Simulation summary

[DFT-r2SCAN] Ce2Ru2Al2C [C2/m], -1.5% uniaxial strain along [100], other dimensions held (remark: doubtful: the cells may be in different spin or electronic states, so their differences needn't come from the stated change): net magnetization = 0.2 μB per atom
[DFT-PBEsol] MoFe3B4 [P-1]: enthalpy of formation = -0.4 eV per atom
[PBEsol+DMFT] FePb4 [P4/mcc]: largest screened d-shell local moment in the paramagnetic phase = 1.714 μB, maximum instantaneous local moment of a d shell = 2.310 μB, quasiparticle mass renormalization = 3.410
[PET-OMat-S (machine-learned potential)] MnFe2PtPd2 [P2/m] (remark: not the ground state): bulk modulus = 156 GPa
[DFT-PBEsol] lead barysilite (Pb3Si2O7): a-axis length = 10.14 Å, unit cell dimension c = 38.62 Å, ρ = 6.870 g/cc, average nearest-neighbor distance ⟨d_NN⟩ = 1.806 Å [experiment: a = 10.13, c = 38.7 Å (powder, Guinier X-ray diffraction), density = 6840 kg/m³]
[rVV10] TaMnSe5 [P21/m] (remark: not the ground state): net magnetization = 0.5 μB per atom
[PET-OMAD-S (machine-learned potential)] Cs8AgAuBr6 [Immm]: enthalpy of formation = -1.4 eV per atom
[evGW0@r²SCAN] CdSe [I-43m], in the HgSe lattice: strong-absorption edge at α = 10 × 10⁴ cm⁻¹ = 2.977 eV, optical reflectivity at a wavelength of 589 nm = 18.84 %, index of refraction at 589 nm = 2.533, k (589 nm) = 0.059, index of refraction at 193 nm = 1.808, k (193 nm) = 1.739 [experiment: unstrained CdSe (P63mc): refractive index = 2.5 (single crystal, at 10000 nm)]
[SevenNet-0 (machine-learned potential)] Pb4SnSTe2Se2 [C2/m]: volume = 31 A^3/atom
[DFT-PBEsol] CoAlSn [Pnma], in the CoAlGe lattice: calculated VBM–CBM gap = 0.0 eV
[DFT-r2SCAN] TiWCo2Si4 [P2/m]: D(E) averaged from about 0.2 eV below to about 0.2 eV above E_F = 0.497 states/eV per atom, electron spin polarization in an energy window around E_F = 3.03 %, maximum spin magnetic moment on a single atom = 0.598 μB
[DFT (LDA)] TlCdCrCl6 [P312]: volume = 25 A^3/atom